DFT results

PtVNb14 [P4/mmm, No. 123] was studied in r²SCAN, where its V spin moment magnitude (with SOC) equals 1.32 Bohr magnetons.
neptunium diboride (NpB2) [P6/mmm, No. 191] was studied in r²SCAN, where its mean atomic volume equals 12 Å³/atom. Experiment gives it a volume of 11.49 Å³/atom (diffraction).
Sr2Sn2As2P [C2/m] was studied in r2SCAN+rVV10, where its interband contribution to ε_2 at 0.5 eV equals 1.3, its interband contribution to ε_2 at 0.75 eV equals 0.58, its interband contribution to ε_2 at 1 eV equals 1.4, its interband contribution to ε_2 at 1.25 eV equals 8.0, its interband contribution to ε_2 at 1.5 eV equals 9.9 and its interband contribution to ε_2 at 2 eV equals 9.1.
Within r²SCAN, Ca2PdPt4Sb3 [P-4m2] is found to have a position of the reflectivity dip of 410 nm and a reflectivity at the dip wavelength of 35 %.